Task: estimate the a calculation of Ce³⁺'s light (PBEsol ΔSCF and a learned potential's force constants) result for Sr3H10B2F2 (#2).
Answer: width of each of Ce³⁺'s two emission bands at 300 K 392 meV

Q: What does a calculation of Ce³⁺'s light (PBEsol ΔSCF and a learned potential's force constants) give for matlockite-type strontium fluoride iodide?
A: The width of each of Ce³⁺'s two emission bands at 300 K is 148 meV.

Q: What does a calculation of Ce³⁺'s light (PBEsol ΔSCF and a learned potential's force constants) give for Ca2P2Se6 (#14)?
A: The width of each of Ce³⁺'s two emission bands at 300 K is 263 meV.

Q: What does a calculation of Ce³⁺'s light (PBEsol ΔSCF and a learned potential's force constants) give for BaLaBrF4 (R3m)?
A: The width of each of Ce³⁺'s two emission bands at 300 K is 257 meV.

Task: estimate the a calculation of Ce³⁺'s light (PBEsol ΔSCF and a learned potential's force constants) result for Ca2P2F13Cl (#2).
Answer: width of each of Ce³⁺'s two emission bands at 300 K 170 meV

Task: estimate the a calculation of Ce³⁺'s light (PBEsol ΔSCF and a learned potential's force constants) result for strontium magnesium diphosphate (SrMgP2O7) (#4).
Answer: width of each of Ce³⁺'s two emission bands at 300 K 227 meV